Computed values

Experimentally, Zn3As2 (Pn-3m) at ambient pressure has a = 5.81 Å (diffraction). Experimentally, Zn3As2 (phase not stated) at ambient pressure has a density of 5.53 g/cm³ (300 K). When zinc arsenide (Pn-3m) (at a pressure of 1.5 GPa) is calculated with PBEsol, the unit-cell parameter a is 5.795 angstrom, the density is 5.904 g/cm3, the nearest-neighbor distance averaged over all atoms is 2.509 angstrom, the smallest first-neighbour distance of arsenic is 2.509 angstrom, the first-shell As bond distance (max.) is 2.509 angstrom and the relative volume variation is -2.087 %.
When tantalum nitride (I41md) ((110) biaxial strain, ε = -1%) is calculated with PET-OMat-S (machine-learned potential), the E_strain is 4.870 meV/atom and the mean in-plane stress σ∥ (positive = tensile) is -7.091 GPa.
When InAlO3 (R32) ((10-10) biaxial strain, ε = -1.2%) is calculated with PBE, the E_strain is 3.262 meV/atom and the mean in-plane stress σ∥ (positive = tensile) is -3.830 GPa.
We ran TPSS on BC2O (P2221) and found that its Fermi-level density of states is 0.274 states/eV per atom.
We ran PBEsol+D3(BJ) on LaAlSi (I41md) and found that its lowest zone-center optical phonon frequency (negative if imaginary) is 116.5 cm⁻¹.
We ran LDA on SiGe (I-4m2) and found that its density of states N(E) averaged over approximately EF ± 0.2 eV is 0.354 states/eV per atom and its average Fermi velocity is 13.32 10⁵ m/s.
When BaPbZr2O6 (Amm2) is calculated with r2SCAN (remark: doubtful: it includes the strain energy of another functional's geometry), the formation energy is -3.18 eV atom⁻¹.
We ran LDA (VWN) on GaAlN2 (P3m1) (under uniaxial strain of +1% in the [11-20] direction) and found that its calculated min. direct gap is 2.839 eV.
Experimentally, ErVO3 (Pnma) has an ordered moment of 4.25 μB (for Er, 4.2 K). When ErVO3 (Pm-3m) is calculated with PBEsol (remark: doubtful), the maximum local spin moment is 2.380 μ_B.
We ran PBE+D3(BJ) on W2Mo2Se7Te (Pm) ((001) biaxial strain, ε = +1%) and found that its unit-cell parameter a is 5.779 angstrom, its b is 3.340 angstrom, its c-axis lattice parameter is 12.87 angstrom, its density is 8.290 g/cm3, its nearest-neighbor distance averaged over all atoms is 2.554 angstrom and its smallest first-neighbour distance of molybdenum is 2.536 angstrom.
When YSc2N3 (I4/mmm) (+1.6% biaxial strain in the (001) plane) is calculated with PBEsol (remark: without LO-TO splitting), the top zone-centre optical mode is 594 cm⁻¹.
In experiments on ZnAl2Se4 (I-4), the band gap is 3.52 eV (13 K, optical energy gap). We ran HSEsol on zinc aluminum selenide (Ama2) and found that its calculated band gap Eg is 2.46 eV.
We ran TASK on RbMnSb (P4/nmm) ((001) biaxial strain, ε = +3%) and found that its calculated min. direct gap is 2.058 eV.
We ran r2SCAN+D3(BJ) on LiAuSb (P4222) and found that its calculated band gap Eg is 0.00 eV.
We ran rev-vdW-DF2 on Ge2Sn5C5 (P3m1) and found that its atomic volume is 16.8 Å^3/atom.
Measurements on TeO2 (alpha-TeO2 (paratellurite), P41212) find a smallest direct gap of 3.79 eV (powder, diffuse reflectance spectroscopy). When tellurium dioxide (P212121) is calculated with HSE06@PBE, the calculated min. direct gap is 4.272 eV.
When NiFe2Co (I4/mmm) is calculated with r2SCAN, the net magnetization is 1.94 μ_B/atom.
When LuFeTe3 (Pm-3m) is calculated with LDA (remark: doubtful), the net magnetization is 0.33 μ_B/atom.
When RbMnSbO4 (Pnma) is calculated with PBE+U, the net magnetization is 0.00 μ_B/atom.
When Na3FeP2O8 (C2/c) is measured, a = 9.071, b = 5.032, c = 13.868 Å (monoclinic, powder, 300 K, diffraction, on the paper's own axes). We ran PBE+U on Na3FeP2O8 (C2/c) and found that its unit-cell parameter a is 9.201 angstrom, its b is 5.084 angstrom, its c-axis lattice parameter is 14.07 angstrom and its conventional unit-cell parameter β is 92.00 °.
We ran LDA (VWN) on hexagonal Ag2O (P-3m1) (+3% biaxial strain in the (0001) plane) and found that its density of states N(E) averaged over approximately EF ± 0.2 eV is 0.574 states/eV per atom and its average Fermi velocity is 4.030 10⁵ m/s.
We ran rev-vdW-DF2 on W3MoTe8 (P-6m2) (under uniaxial strain of +1.2% in the [11-20] direction) (remark: doubtful) and found that its hole effective mass (harmonic mean over directions) is 1.365 m0.
We ran PET-MAD-S 1.6 (machine-learned potential) on Si3Ge2Sn (Imm2) (under uniaxial strain of -0.8% in the [100] direction) and found that its atomic volume is 23.1 Å^3/atom.
We ran MACE-MPA-0 (machine-learned potential) on NiPdGeSi (Pm) and found that its arithmetic mean of the Voigt and Reuss shear moduli is 56.38 GPa and its isotropic Young's modulus in the Voigt–Reuss–Hill (VRH) scheme is 148.8 GPa.